DFT results

r²SCAN run on Li8Bi2Te (Immm) finished: cell volume per atom = 20.2 Å^3/atom
r²SCAN run on aluminate sodalite Ca4Al6O12S, (211) surface plane finished: specific surface energy = 1.43 J/m²
r²SCAN+U run on La11V12O36 (P1) (remark: not an altermagnet) finished: spin polarisation of the current along its most favourable direction = 0.00 %, max. AM spin splitting = 0.00 eV, avg. altermagnetic splitting ΔE_avg = 0.000 eV
r²SCAN run on CaCu2Zn9 (I4_1/amd), (110) surface plane, another cut finished: specific surface energy = 1.20 J/m²
r²SCAN run on Ba2InSbO6 (Fm-3m) finished: shear modulus G = 90 GPa, E-modulus = 225 GPa
r²SCAN run on GdZnSn (P63/mmc) (remark: the magnetic order is undecided) finished: net magnetization = 2.55 μB/atom
r²SCAN+U run on TbRhO3 (Pnma) finished: cell volume per atom = 11.5 Å^3/atom; vs measured: volume 11.51 Å³/atom (294 K, diffraction)
r²SCAN run on MnFeSn4 (I422) finished: K0 = 68 GPa
r²SCAN run on CaTi2SnO6 (Amm2) finished: density = 4.54 g/cm^3, energy of cohesion = 6.14 eV/atom
HSE run on AgSbS (Pnma) finished: theoretical lowest direct bandgap = 0.91 eV, theoretical Eg (with SOC) = 0.80 eV, density = 5.28 g/cm^3, energy above the lowest-energy combination of other phases = 15 meV atom⁻¹
r²SCAN+rVV10 run on CaSnSe2 (P4/mmm), (001) surface plane finished: specific surface energy = 0.46 J/m²
r²SCAN run on CrNi3Sb4 (P-3m1) finished: shear modulus G = 53 GPa, E-modulus = 137 GPa